At the optB88-vdW level, InAl$_{2}$C (#194) (at a pressure of 4 GPa) shows a V/N of 14.8 A^3/atom.
According to PET-OMat-S (machine-learned potential), Ru2ZnGa (I4/mmm) has a V/N of 14.3 A^3/atom.
At the r²SCAN level, Cd$_{3}$SnS$_{2}$Se$_{2}$ (#25) shows a V/N of 22.7 A^3/atom.
According to GGA-PBEsol, Pd$_{7}$Au$_{2}$ (#162) has a V/N of 15.1 A^3/atom.
According to SevenNet-l3i5 (machine-learned potential), ZrNb$_{3}$Si$_{2}$ (#42) ((010) biaxial strain, ε = +1%) has a V/N of 17.3 A^3/atom.
At the SevenNet-0 (machine-learned potential) level, Fe5Ge2 (Ibam) (-1% biaxial strain in the (001) plane) shows a V/N of 12.6 A^3/atom.
According to GGA-PBEsol, Ti$_{3}$Co$_{5}$ (#65) (-0.5% axial strain in the [001] direction) has a V/N of 11.8 A^3/atom.
At the HSE06 level, Mg$_{2}$GaAl$_{3}$O$_{8}$ (#160) ((10-10) biaxial strain, ε = -1.2%) shows a V/N of 9.4 A^3/atom.
According to LDA, InPb$_{2}$ (#139) has a V/N of 27.8 A^3/atom.
At the Stillinger-Weber (force field) level, CdHg$_{4}$Se$_{2}$Te$_{3}$ (#119) shows a V/N of 31.5 A^3/atom.
According to PET-OMAD-S (machine-learned potential), YCo (#63) (-2% axial strain in the [100] direction) has a V/N of 19.1 A^3/atom.
According to r²SCAN, Cd$_{3}$GeS$_{3}$Te (#38) ((001) biaxial strain, ε = -4.5%) has a V/N of 26.0 A^3/atom.
According to vdW-DF3-opt1, In$_{7}$Te (#225) has a V/N of 27.3 A^3/atom.
At the MACE-MPA-0+D3(BJ) (machine-learned potential) level, SrCu$_{2}$O$_{2}$ (#141) ((100) biaxial strain, ε = +1.5%) shows a V/N of 14.7 A^3/atom.
According to HSE06, karrooite (magnesium dititanate) has a V/N of 11.3 A^3/atom. Experiment gives it a volume of 11.37 Å³/atom (diffraction).
At the GGA-PBEsol level, MgV3O8 (C2/m) shows a V/N of 11.9 A^3/atom.
According to HISS, CuInSe$_{2}$ (copper indium diselenide) (#166) ((0001) biaxial strain, ε = -1.5%) has a V/N of 20.0 A^3/atom. Experiment gives unstrained CuInSe2 (I-42d) a volume of 24.29 Å³/atom (diffraction).
According to r²SCAN+D3(BJ), C$_{4}$H$_{3}$N$_{3}$ (#7) (+3% axial strain in the [001] direction) has a V/N of 10.5 A^3/atom. Experimentally, unstrained C4H3N3 (Pc) has a volume of 10.74 Å³/atom (158 K, diffraction).
According to PET-OMAD-S (machine-learned potential), InGaS$_{3}$ (#169) ((0001) biaxial strain, ε = -2%) has a V/N of 22.7 A^3/atom.
According to r²SCAN, Li$_{3}$NbS$_{2}$Se$_{2}$ (#35) ((100) biaxial strain, ε = +0.8%) has a V/N of 29.3 A^3/atom.
According to PET-MAD-S 1.6 (machine-learned potential), ZrPo (P63/mmc) has a V/N of 25.9 A^3/atom. Experiment gives it a volume of 24.30 Å³/atom (diffraction).
According to GGA-PBEsol, Ba$_{2}$LaTaO$_{6}$ (#25) has a V/N of 17.7 A^3/atom.
According to rVV10, L12 Ni$_{3}$Ge (#221) has a V/N of 11.7 A^3/atom.
At the r²SCAN level, Pb$_{5}$SnZnSe$_{7}$ (#160) (at a pressure of 1.5 GPa) shows a V/N of 26.8 A^3/atom.
At the revTPSS level, ZrO2 (Pnma) shows a V/N of 21.4 A^3/atom. As measured, ZrO2 (P21/c) has a volume of 11.74 Å³/atom (diffraction).
According to vdW-DF-cx, SrCa$_{2}$MoN$_{4}$ (#31) has a V/N of 17.0 A^3/atom.
According to GGA-PBEsol, ordered Sn$_{0.2}$Ge$_{0.8}$Te (#8) (+2% axial strain in the [100] direction) has a V/N of 27.5 A^3/atom.
At the GGA-PBEsol level, Hf$_{2}$Ni$_{3}$CuAl$_{2}$ (#156) shows a V/N of 14.2 A^3/atom.
According to r²SCAN, ZnPbH$_{6}$ (#166) has a V/N of 9.2 A^3/atom.
According to HSE06, Mg$_{3}$Hg$_{2}$STe$_{4}$ (#160) (+3% axial strain in the [1-100] direction) has a V/N of 32.5 A^3/atom.
According to GGA-PBEsol, Mg$_{2}$PbO$_{4}$ (#12) has a V/N of 12.1 A^3/atom.
According to r²SCAN, Cr$_{3}$Au$_{5}$ (#65) (at a pressure of 6 GPa) (remark: not the ground state) has a V/N of 16.3 A^3/atom.